crystal & space group & case & method & remark & result & experimental value \\
\hline
In3AlP2Bi2 & #160 & - & SevenNet-l3i5 (machine-learned potential) & without LO-TO splitting & ω_max(Γ) 311 cm⁻¹ & - \\
yttrium oxide Y2O3 & #60 & lattice parameters set to In2O3 values & MACE-MPA-0 (machine-learned potential) & - & bulk modulus K 238 GPa & Y2O3 (C-type cubic bixbyite, Ia-3): bulk modulus = 147 GPa (powder, high-pressure XRD) \\